Simulation summary

formula	space group	case	method	remark	result	expt.
Nb5Cr	Cmmm	-	LDA	-	near-Fermi-level density of states (DOS, window half-width ≈ 0.2 eV) 1.244 states/eV per atom	-
Ge<sub>2</sub>Ta<sub>2</sub>WZr	I4mm, #107	-	PBEsol	doubtful: the cell is unstable against strain in DFT	second-order elastic constant C<sub>11</sub> 187.3 GPa; second-order elastic constant C<sub>12</sub> 208.9 GPa; second-order elastic constant C<sub>13</sub> 121.2 GPa; second-order elastic constant C<sub>33</sub> 369.5 GPa; second-order elastic constant C<sub>44</sub> 38.88 GPa	-
Ba<sub>2</sub>BiF<sub>2</sub>SbZn<sub>2</sub>	P4mm, #99	-	r2SCAN	-	formation enthalpy -1.95 eV/atom	-
SrZrAu2Zn2	P-3m1	-	PBEsol	-	near-Fermi-level density of states (DOS, window half-width ≈ 0.2 eV) 0.642 states/eV per atom; Hill shear modulus 25.93 GPa; isotropic Young's modulus in the Voigt–Reuss–Hill (VRH) scheme 69.71 GPa; second-order elastic constant C<sub>11</sub> 158.0 GPa; second-order elastic constant C<sub>12</sub> 88.53 GPa; second-order elastic constant C<sub>13</sub> 33.89 GPa	-
ordered Cd<sub>0.75</sub>Zn<sub>0.25</sub>S<sub>0.75</sub>Te<sub>0.25</sub>	P3m1, #156	+3% biaxial strain in the (0001) plane, other dimensions held	BEEF-vdW	-	minimum optical phonon frequency ω<sub>min</sub> at the Γ point (imaginary modes negative) 12.59 cm-1	-
double perovskite Sr2AlTaO6	Fm-3m	-	HSE06+BSE	-	binding energy E<sub>b</sub> of the lowest-energy direct exciton 0.734 eV; n at 589 nm including e–h interaction 2.122	-
4H-S<sub>2</sub>Sn	-	+1.5% biaxial strain in the (0001) plane	evGW0@r2SCAN	-	theoretical direct gap E<sub>g</sub>,dir 2.647 eV	unstrained S2Sn (CdI2 type (C6), P-3m1): smallest direct gap = 2.88 eV (direct transition, optical absorption)
ordered Sn<sub>0.25</sub>Ge<sub>0.75</sub>	P-4m2, #115	-0.5% biaxial strain in the (001) plane	PET-OMAD-S (machine-learned potential)	-	E(ε) − E(0) 0.313 meV atom⁻¹; average in-plane stress (σ<sub>xx</sub> + σ<sub>yy</sub>)/2 (tensile > 0) -0.392 GPa	-
CoGeTi	P-62m, #189	-	PBEsol	-	volume per atom 13.3 Å³/atom	-
L10 CoPt	P4/mmm	+2% uniaxial strain along [001], other dimensions held	r2SCAN	-	magnetization M 1.21 μB per atom	unstrained CoPt (P4/mmm): net moment = 1.2 μB/atom
Zn2Sn2As3Sb	C2	-2.4% biaxial strain in the (001) plane, other dimensions held	PBEsol	-	E(ε) − E(0) 13.39 meV atom⁻¹; average in-plane stress (σ<sub>xx</sub> + σ<sub>yy</sub>)/2 (tensile > 0) -3.560 GPa	-
VSCl	C2/m	-	HSE06+D3(BJ)	doubtful: the run may have ended in a false, metastable or unconverged electronic or spin state	theoretical energy band gap 0.00 eV	-
LaSc	P4/nmm, #129	-	PBEsol	-	theoretical energy band gap 0.00 eV	-
Zr2SSeTe2	R3m	-	rVV10	doubtful: the gap is so narrow that the bands may be inverted	hole effective mass (harmonic mean over directions) 0.514 mₑ	-
Cl<sub>5</sub>Fr<sub>2</sub>OW	I4mm, #107	+2% biaxial strain in the (001) plane	PBEsol	-	minimum optical phonon frequency ω<sub>min</sub> at the Γ point (imaginary modes negative) 18.11 cm-1	-
C<sub>2</sub>Co<sub>4</sub>CuFeSc<sub>2</sub>	I4/mmm, #139	at 8 GPa	SevenNet-l3i5 (machine-learned potential)	-	minimum optical phonon frequency ω<sub>min</sub> at the Γ point (imaginary modes negative) -159.1 cm-1	-
CN<sub>3</sub>NbTi<sub>3</sub>	P4mm, #99	-	r2SCAN	-	lattice parameter a 3.045 Å; lattice constant c 8.610 Å; D<sub>calc</sub> 6.043 g/cm³; mean nearest-neighbour distance 2.114 Å	-
w-BN	-	+0.5% biaxial strain in the (11-20) plane	LDA	-	theoretical direct gap E<sub>g</sub>,dir 8.097 eV	BN (hexagonal layered, P63/mmc): smallest direct gap = 6.36 eV (film, 300 K, photocurrent excitation spectroscopy)
L21 GaHfNi<sub>2</sub>	-	on the lattice of TiNi2Ga	WC	-	near-Fermi-level density of states (DOS, window half-width ≈ 0.2 eV) 0.668 states/eV per atom; average Fermi velocity 3.562 10⁵ m/s; maximum local spin moment 0.000 Bohr magnetons	-
AgLuSeTe	R-3m, #166	-	rMS-RPBEl	-	hole effective mass (harmonic mean over directions) 0.694 mₑ	-
AsKSn	P3m1, #156	-	LDA	-	formation enthalpy -0.41 eV/atom	-
AlFeMnMo	P4mm, #99	+3.6% biaxial strain in the (100) plane	LAK	-	near-Fermi-level density of states (DOS, window half-width ≈ 0.2 eV) 0.317 states/eV per atom; average Fermi velocity 2.935 10⁵ m/s; E(ε) − E(0) 43.14 meV atom⁻¹; average in-plane stress (σ<sub>xx</sub> + σ<sub>yy</sub>)/2 (tensile > 0) 13.99 GPa	-
Zn3CdSb8	P1	-	r2SCAN	doubtful	m<sub>e</sub>* 0.34 mₑ	-
Ta<sub>3</sub>VW<sub>2</sub>	P4/mmm, #123	-	SevenNet-0 (machine-learned potential)	-	volume per atom 16.6 Å³/atom	-